When VTi<sub>2</sub>ZrC<sub>4</sub> (space group Pmmm) (-3.6% (001) biaxial strain) is calculated with vdW-DF-cx, the volume is 9.9 Å³/atom.

We ran r2SCAN on W3VS5Se3 (space group P3m1) and found that its density of states within about 0.4 eV of the Fermi level is 0.118 states/eV per atom, its spin polarisation near the Fermi level is -35.55 % and its largest spin moment on one atom is 1.025 μB.

When NbScH<sub>2</sub> (space group Pmmm) (uniaxial strain ∥ [100]: +1.6%) is calculated with MACE-MPA-0 (machine-learned potential), the energy relative to the unstrained cell is 1.060 meV/atom and the uniaxial stress, positive in tension is 1.799 GPa.

We ran PET-OMat-S+D3(BJ) (machine-learned potential) on alpha-cristobalite SiO<sub>2</sub> (space group P4<sub>1</sub>2<sub>1</sub>2) and found that its elastic constant C44 is 67.39 GPa, its Poisson's ratio (Hill average) is -0.079, its longitudinal speed of sound in a polycrystal is 4.949 km/s, its transverse speed of sound in a polycrystal is 3.625 km/s and its elastic Debye temperature is 484.2 K. As measured, it has a C44 of 67.2 GPa (single crystal, Brillouin scattering), a Poisson's ratio of -0.169 (alpha cristobalite) and a Debye temperature of 475 K (cristobalite, low-temperature limit). As measured, SiO2 (amorphous) has a transverse speed of sound of 3.75 km/s (approximate). As measured, SiO2 (phase not stated) has a longitudinal speed of sound of 5.9 km/s (ceramic, density 2.63 g/cm3, plate impact tests).

We ran PBE on AuAlO2 (space group P3m1) (remark: doubtful: it relaxed to a cell whose proportions differ from the given one's by over 8%) and found that its volume is 14.3 Å³/atom.

We ran rSCAN on a sheet of ReMoS<sub>2</sub>Se<sub>2</sub> and found that its density of states within about 0.2 eV of the Fermi level is 0.454 states/eV per atom.

We ran LDA on NiMnCoFe (space group Pmmm) (uniaxial strain ∥ [100]: +1%) and found that its net magnetic moment is 0.98 μB/atom. In experiments on unstrained NiMnCoFe (fcc, Fm-3m), the saturation moment per atom is 0.19 μB (as-cast, not at 0 K).

When ScSbTe<sub>3</sub> (space group P3m1) is calculated with PBE+D3(BJ), the hole mass (harmonic mean over directions) is 0.724 m_e.

When NbVC<sub>2</sub> (space group R-3m) is calculated with PBEsol, the density of states within about 0.2 eV of the Fermi level is 0.505 states/eV per atom.

We ran PBEsol on SnSi<sub>3</sub>CGe<sub>3</sub> (space group Pmm2) and found that its volume is 19.6 Å³/atom.

When In<sub>2</sub>Ba<sub>3</sub>O<sub>6</sub> (space group I4/mmm) (ε<sub>biax</sub> = -2.4% in the (100) plane, all other strains zero) is calculated with CHGNet 0.3.0+D3(BJ) (machine-learned potential), the energy relative to the unstrained cell is 12.43 meV/atom and the mean in-plane stress, positive in tension is -5.156 GPa.

We ran bond-order (force field) on cubic CdTe (uniaxial strain ∥ [111]: +1%) (remark: without LO-TO splitting) and found that its highest zone-center phonon frequency is 184 cm-1. As measured, unstrained CdTe (F-43m) has a highest zone-centre phonon of 141 cm⁻¹ (Raman scattering).

When PbF<sub>2</sub> (space group Fm-3m) is calculated with PET-OMat-S (machine-learned potential), the volume is 18.0 Å³/atom. Measurements on PbF2 (Fm-3m) find a volume of 18.02 Å³/atom (diffraction).

When BrF<sub>3</sub> (space group Cmc2<sub>1</sub>) (uniaxial strain ∥ [001]: +1%) is calculated with r2SCAN, the mean electron effective mass is 1.50 m_e.

We ran PBEsol on ordered Na<sub>0.5</sub>Li<sub>0.5</sub>WO<sub>2</sub> (space group C2/m) and found that its volume is 10.0 Å³/atom.

We ran PET-OMat-S (machine-learned potential) on LiNiLa<sub>2</sub>Sb<sub>4</sub> (space group P-4m2) and found that its formation energy is -0.83 eV/atom.

We ran LDA on CdLi<sub>3</sub> (space group Fm-3m) (in the unit cell of Li<sub>3</sub>Au) and found that its mean distance to the nearest neighbour is 2.642 Å and its mean distance from the Cd site to its 8 nearest neighbours is 2.642 Å.

When AlLa<sub>3</sub> (space group Pm-3m) (in the unit cell of La<sub>3</sub>Sn) is calculated with LDA, the density of states within about 0.2 eV of the Fermi level is 1.292 states/eV per atom.

We ran PBE+D3(BJ) on HfZrS4 (space group P2/m) (-1% biaxial strain in the (100) plane) (remark: doubtful) and found that its mean electronic relative permittivity is 9.975 and its long-wavelength refractive index (mean over directions) is 3.158.

We ran SevenNet-l3i5 (machine-learned potential) on ordered In<sub>0.625</sub>Sc<sub>0.375</sub>N (space group P-42m) and found that its lowest optical phonon at the zone centre (negative if imaginary) is 84.33 cm⁻¹.

When cubic perovskite CdKF<sub>3</sub> is calculated with PBE, the calculated smallest direct gap is 4.470 eV.

We ran PBEsol on Sn<sub>2</sub>CdAu (space group P-3m1) (-3% (10-10) biaxial strain) and found that its lattice constant c is 5.440 Å, its density is 9.474 g/cm³, its mean distance to the nearest neighbour is 2.780 Å, its shortest distance from Sn to its first shell of neighbours is 2.839 Å, its longest distance from Sn to its first shell of neighbours is 3.066 Å and its strain normal to the (10-10) plane is 4.040 %.

We ran LDA on ordered ScIn<sub>0.5</sub>Ga<sub>0.5</sub>O<sub>3</sub> (space group R3) and found that its mean electron effective mass is 0.43 m_e.

We ran PBE on SnMg<sub>2</sub>Se<sub>3</sub> (space group Immm) and found that its hole mass (harmonic mean over directions) is 0.231 m_e.

We ran PBEsol+U on HfSiO<sub>4</sub> (space group C2) and found that its calculated smallest direct gap is 4.831 eV.

When moissanite-6H (SiC) (starting from P63mc structure 1) is calculated with HSE06, the calculated band gap is 2.97 eV. When it is measured, the band gap is 3.0 eV (6H, 300 K).

We ran GFN1-xTB (tight binding) on TiGeSi<sub>4</sub>N<sub>8</sub> (space group F-43m) (remark: doubtful) and found that its hole mass (harmonic mean over directions) is 1.363 m_e.

We ran revPBE+D3(BJ) on CaNa<sub>2</sub>OF<sub>2</sub> (space group P4/mmm) (uniaxial strain ∥ [001]: +1%) and found that its volume is 17.1 Å³/atom.

We ran SevenNet-l3i5 (machine-learned potential) on ZrSiC2 (space group P4/mmm) (remark: doubtful: it relaxed to a cell whose proportions differ from the given one's by over 8%) and found that its formation energy is 0.32 eV/atom.

We ran r2SCAN on Sr3FeGe2O8 (space group C2/c) and found that its largest spin moment on one atom is 3.630 μB.

When Mg<sub>2</sub>PCl (space group R3m) is calculated with PBE, the formation energy is -0.88 eV/atom.

We ran MS2 on antifluorite Mg2Ge (space group Fm-3m) and found that its lowest optical phonon at the zone centre (negative if imaginary) is 217.6 cm⁻¹.